DFT results

RbTaSCl4 (C2), +2% biaxial strain in the (010) plane; PBEsol (remark: without LO-TO splitting); highest zone-center phonon 460 cm⁻¹
Pt3Si2 (R-3m), on the lattice of Co3Si2; PBEsol (remark: without LO-TO splitting); highest zone-center phonon 718 cm⁻¹
ZnCrF6 (R-3), -1.2% uniaxial strain along [0001]; MACE-MPA-0 (machine-learned potential) (remark: without LO-TO splitting); highest zone-center phonon 570 cm⁻¹
Hg₃SeTe₃Zn (Pmm2), +0.8% biaxial strain in the (001) plane; PET-OMAD-S (machine-learned potential) (remark: without LO-TO splitting); highest zone-center phonon 179 cm⁻¹
Mo₂SSe₂Te (P3m1); rVV10 (remark: without LO-TO splitting); highest zone-center phonon 353 cm⁻¹
Cu₅Nb (F4̄3m), at 6 GPa; r2SCAN (remark: without LO-TO splitting); highest zone-center phonon 414 cm⁻¹
BaO₆SnZr₂ (Imm2); r2SCAN (remark: without LO-TO splitting); highest zone-center phonon 789 cm⁻¹
NbSe (P6₃/mmc); r2SCAN (remark: without LO-TO splitting); highest zone-center phonon 233 cm⁻¹
Br₂CdCl₂Rb₂ (I4/mmm); PBE0 (remark: without LO-TO splitting); highest zone-center phonon 221 cm⁻¹
MgTe₆Zn₅ (P3m1); PET-OMAD-S (machine-learned potential) (remark: without LO-TO splitting); highest zone-center phonon 285 cm⁻¹
Mg₆SeTe₅ (R3), +3% biaxial strain in the (10-10) plane; r2SCAN (remark: without LO-TO splitting); highest zone-center phonon 267 cm⁻¹
ordered Zr₀.₅Ti₀.₅S₃ (Pm), +1.8% shear strain between [010] and [001]; PET-OMat-S+D3(BJ) (machine-learned potential) (remark: without LO-TO splitting); highest zone-center phonon 550 cm⁻¹
cotunnite-type O₂Zr (Pnma); PBEsol (remark: without LO-TO splitting); highest zone-center phonon 679 cm⁻¹; vs lab value: O2Zr (monoclinic, P21/c): highest zone-centre phonon = 753 cm⁻¹ (powder, Raman spectroscopy)
AlGa₅N₂P₄ (P3m1), +1.6% biaxial strain in the (11-20) plane; SG4 (remark: without LO-TO splitting); highest zone-center phonon 600 cm⁻¹
CdLi₂SnTe₄ (I4̄2m); PET-OMat-S (machine-learned potential) (remark: without LO-TO splitting); highest zone-center phonon 309 cm⁻¹
ZrTiZnGa (I-4m2); PET-MAD-S 1.6 (machine-learned potential) (remark: without LO-TO splitting); highest zone-center phonon 266 cm⁻¹
PtRuW (P4/nmm); HSE06 (remark: without LO-TO splitting); highest zone-center phonon 293 cm⁻¹
AsTa (I4₁md), +4.5% shear strain between [001] and [110]; r2SCAN (remark: without LO-TO splitting); highest zone-center phonon 262 cm⁻¹; vs lab value: unstrained AsTa (non-centrosymmetric body-centred tetragonal, I41md): highest zone-centre phonon = 260.9 cm⁻¹ (single crystal, 300 K, polarized Raman scattering)
ordered Mo₀.₅W₀.₅Si₂ (Cmmm); PET-MAD-S 1.6 (machine-learned potential) (remark: without LO-TO splitting); highest zone-center phonon 439 cm⁻¹
Mg₂O₆SrW (C2/m); PBEsol (remark: without LO-TO splitting); highest zone-center phonon 843 cm⁻¹
CaPb₂Te₃ (Immm); PBEsol (remark: without LO-TO splitting); highest zone-center phonon 165 cm⁻¹
AuF₆Lu (R3̄); WC (remark: doubtful: it relaxed to a cell whose proportions differ from the given one's by over 8%; without LO-TO splitting); highest zone-center phonon 511 cm⁻¹
CdHg₂Mg₂Te₅ (R3m); r2SCAN (remark: without LO-TO splitting); highest zone-center phonon 268 cm⁻¹
AgAu₂ISe₃Te (Cm), -1.5% uniaxial strain along [001]; r2SCAN (remark: without LO-TO splitting); highest zone-center phonon 220 cm⁻¹